Computed values

Crystal, Space group, Case, Method, Remark, Result, experiment
M-type GdTaO4, -, -, r²SCAN, -, E_f -3.51 eV atom⁻¹, -
cubic C1 Hf3 In1, Pm-3m, -, r²SCAN, -, magnetic moment 0.00 μB/atom, -
CuTiO3, P-1, -, Boltzmann equation in r²SCAN+U, without scattering by spins, "κ_lat anisotropy (most conductive over least conductive direction) at T = 300 K calculated with r2SCAN+U 2.18; lowest directional κ_L at 300 K (r²SCAN+U) 4.65 W/m·K; r2SCAN+U BTE lattice thermal conductivity κ_lat at 300 K, averaged over x, y and z 8.05 W/m·K", -
orthorhombic Al1 N1 O1 Zn1, Pca21, -, HSE, -, calculated energy gap 3.64 eV, -
monoclinic Lu1 O4 Ta1, P2/c, -, HSE, -, optical dielectric constant 4.07; frequency of the lowest-lying optic mode at the zone centre 83 cm⁻¹; maximum zone-center phonon frequency with LO-TO splitting 832 cm⁻¹, "electronic permittivity = 4.18 (M'-type fergusonite, P2/a, ceramic, 300 K, infrared reflectivity fit)"
monoclinic As2 H1 Na1 O8 V1, Pc, -, r²SCAN+U, the magnetic order is undecided, magnetic moment 0.08 μB/atom, -
YPd5Sn, P4/mmm, -, r²SCAN, -, mass per unit volume 9.76 g/cm3; decomposition energy (negative if stable) 17 meV per atom; E_coh 4.70 eV atom⁻¹; density of states at the Fermi level 0.18 per eV per atom, -
orthorhombic Mo1 N3 Y1, Pna21, -, r²SCAN, -, r2SCAN electronic dielectric constant 11.33, -
LN-type ZnSnO3, -, -, r²SCAN, -, hydrostatic piezoelectric strain constant 3.83 pC/N; minimum principal piezoelectric strain coefficient for a field along the polar axis 0.4 pC/N; maximum shear-mode piezoelectric charge coefficient 5.9 pC/N; maximum thickness-shear electromechanical coupling coefficient k² 2.4 %, -
orthorhombic Ir3 Zn1, Imm2, -, "Ziman's formula (on r²SCAN's electron-phonon coupling, with PBEsol's spin-orbit correction)", -, "d ln ρ_e-ph/dT at T = 300 K (r2SCAN, SOC-corrected where applicable) 0.358 % per K", -
monoclinic La1 Mg1 O6 Ru1 Sr1, Pc, -, Boltzmann equation in the hybrid HSE06, without scattering by spins, "HSE06 Boltzmann-transport lattice thermal conductivity anisotropy (highest/lowest direction) at 300 K 1.21; smallest eigenvalue of κ_lat (HSE06, phonon BTE, T = 300 K) 3.14 W/m·K; average lattice thermal conductivity at 300 K (HSE06) 3.44 W/m·K", -
orthorhombic Co1 Y3, Pnma, -, r²SCAN, -, mass per unit volume 5.12 g/cm3; decomposition energy (negative if stable) 28 meV per atom; E_coh 4.30 eV atom⁻¹; density of states at the Fermi level 0.98 per eV per atom, -
trigonal Li1 Mg1 Na1 S2, P3m1, -, "a thermal average over PBEsol's bands (fitted to HSE06's, with spin-orbit coupling)", -, hole conductivity effective mass (HSE06 bands) 1.960 mₑ, -
SnAsTe3, R3m, -, optB86b-vdW, -, exfoliation energy (E_exf) 27.8 meV Å⁻², -
orthorhombic B2 Co1 Ta1, Pnma, -, GGA-PBEsol, -, rigidity modulus 192 GPa; Young's modulus 480 GPa, -
tetragonal Cd1 Ge1 K2 Te4, I-42m, -, r²SCAN+rVV10, -, mean atomic volume 32.7 Å³/atom, -
BaAlGe, P-6m2, (0001) surface, r²SCAN, -, surface energy γ 0.81 J/m2, -
monoclinic Al4 Mo1, Cm, -, r²SCAN, -, mass per unit volume 4.28 g/cm3; decomposition energy (negative if stable) 44 meV per atom; E_coh 4.26 eV atom⁻¹; density of states at the Fermi level 0.37 per eV per atom, density = 4.287 g/cm³ (X-ray)
tetragonal La2 Pb1 Se4, I-42d, -, HSE, -, calculated energy gap 2.40 eV, La2 Pb1 Se4 (I-43d): band gap = 1.26 eV (p-type)
sulvanite-type Cu3TaS4, P-43m, -, r²SCAN, -, "lattice thermal conductivity κ_a at 300 K from r2SCAN BTE calculations 4.93 W/m·K; lattice contribution to the thermal conductivity along b at 300 K (Boltzmann transport, r2SCAN meta-GGA) 4.93 W/m·K; lattice thermal conductivity along [001] at 300 K obtained by solving the BTE with r2SCAN force constants 4.93 W/m·K; Λ at κ_cum/κ_L = 0.5 (r2SCAN phonon BTE, 300 K) 73.9 nm; average lattice thermal conductivity κ_L at 300 K without isotope scattering (Boltzmann transport equation, r2SCAN) 4.96 W/m·K; proportion of heat-carrying phonon scattering due to four-phonon interactions in an r2SCAN BTE calculation at 300 K 11.5 %", -
Li3AlH6, R-3, (12-32) surface, r²SCAN+rVV10, -, surface energy γ 0.58 J/m2, -
Ag3Hg2In3Te8, P-4, -, HSE, -, calculated direct gap E_g^dir 0.65 eV, -
orthorhombic Ni3 P3 Ti2 (410) surface, Pnma, spin polarization neglected, r²SCAN, -, surface energy γ 1.61 J/m2, -
Hf5Ga2C3, R-3m, -, "the Boltzmann equation for a metal (on r²SCAN's electron-phonon coupling, with PBEsol's spin-orbit correction)", -, "r2SCAN electron mean free path at 300 K, including any spin-orbit correction 10.4 nm; ρ_ph(300 K) from r2SCAN with any SOC correction 21.76 μΩ cm; electrical resistivity of a square nanowire 8 nm wide at 300 K (r2SCAN, with any SOC correction) 26.9 μΩ cm; τ_Drude(300 K) 14.72 fs; resistivity anisotropy ρ_max/ρ_min (r2SCAN, with any spin-orbit correction) 6.82; r2SCAN electron-phonon resistivity at 300 K in the lowest-resistivity direction, including any SOC correction 15.57 μΩ cm", -
tetragonal Al1 Zr8, I4/mmm, -, r²SCAN, -, "r2SCAN electron-phonon resistivity at 300 K in the lowest-resistivity direction, including any SOC correction 93.63 μΩ cm", -
monoclinic N1 O1 S2 Y3, C2/m, -, r²SCAN, -, "lattice thermal conductivity κ_a at 300 K from r2SCAN BTE calculations 6.60 W/m·K; lattice contribution to the thermal conductivity along b at 300 K (Boltzmann transport, r2SCAN meta-GGA) 11.18 W/m·K; lattice thermal conductivity along [001] at 300 K obtained by solving the BTE with r2SCAN force constants 5.22 W/m·K; Λ at κ_cum/κ_L = 0.5 (r2SCAN phonon BTE, 300 K) 54.5 nm; average lattice thermal conductivity κ_L at 300 K without isotope scattering (Boltzmann transport equation, r2SCAN) 7.69 W/m·K; proportion of heat-carrying phonon scattering due to four-phonon interactions in an r2SCAN BTE calculation at 300 K 6.5 %", -
distorted infinite-layer CaFeO2, -, -, HSE, -, calculated direct gap E_g^dir 2.48 eV, -
monoclinic Ba2 N5 W2, C2/m, -, r²SCAN+rVV10, -, mass per unit volume 7.90 g/cm3; decomposition energy (negative if stable) -35 meV per atom; E_coh 5.99 eV atom⁻¹; density of states at the Fermi level 0.12 per eV per atom, -
orthorhombic In4 Pt1 Sr1, Cmcm, -, r²SCAN, -, mass per unit volume 8.34 g/cm3; decomposition energy (negative if stable) -1 meV per atom; E_coh 3.46 eV atom⁻¹; density of states at the Fermi level 0.32 per eV per atom, -
CdMnGa4Se8, P-4, -, r²SCAN+rVV10, -, mass per unit volume 5.10 g/cm3; decomposition energy (negative if stable) 1 meV per atom; E_coh 3.50 eV atom⁻¹, -
tetragonal Ir1 Na4 O5 (001) surface, I4, -, r²SCAN, may be polar, surface energy γ 0.39 J/m2, -
triclinic Hf2 N2 O1, P1, -, r²SCANh, -, mean atomic volume 12.7 Å³/atom, -